DFT results

RhAlBr6 (C2); rVV10; calculated smallest direct gap 1.438 eV
YScTe (P4/nmm); PBEsol; volume 24 Å³ per atom
Fr2K2OCl2 (I4/mmm); r²SCAN; lowest optical phonon at the zone centre (negative if imaginary) 28.21 cm⁻¹; mean electronic relative permittivity 2.778; long-wavelength refractive index (mean over directions) 1.667
ZrS3 (P21/m), -3.6% biaxial strain in the (001) plane; PET-OMat-S+D3(BJ) (machine-learned potential); energy relative to the unstrained cell 24.08 meV/atom; mean in-plane stress, positive in tension -5.536 GPa
Ra3SrS4 (Cmmm); PBEsol; static dielectric constant 15
lead thiosilicate (Pb₂SiS₄) (Ama2); DD-RSH-CAM; calculated band gap 2.8 eV
In5NP2As2 (R3m), -0.8% biaxial strain in the (0001) plane; r²SCAN+SOC; energy relative to the unstrained cell 1.373 meV/atom; mean in-plane stress, positive in tension -1.123 GPa
ZrRhNiCu (Pmmm), +4.5% [001] uniaxial strain, lateral dimensions fixed; WC; density of states within about 0.2 eV of the Fermi level 0.239 states/eV per atom; mean Fermi velocity 3.486 10⁵ m/s
Rb2TaF4 (I4/mmm), on the lattice of Rb2VF4; HISS; calculated band gap 0.0 eV
ScAl₅N₆ (P3m1), biaxially strained by +1.5% in the (0001) plane; PET-OMAD-S (machine-learned potential); energy relative to the unstrained cell 5.418 meV/atom; mean in-plane stress, positive in tension 5.131 GPa
As2S3 (Pmn21); HSE06+D3(BJ); volume 24 Å³ per atom; vs lab value: As2S3 (P21/c): volume = 23.38 Å³/atom (diffraction)
Zn6S3Te2Se (C2); AM05; formation energy -0.5 eV per atom
tetragonal zircon bismuth orthovanadate; r²SCAN; lowest optical phonon at the zone centre (negative if imaginary) 64.87 cm⁻¹
Ga5P3Sb2 (R3m); N12 (remark: without LO-TO splitting); highest zone-center phonon 362 cm⁻¹
ZrZnGa₂ (P4/mmm); PBEsol; phonon-limited resistivity at 300 K 7 μΩ cm
MgZnCdS₃ (P1); HSE06; electron effective mass 0.22 electron masses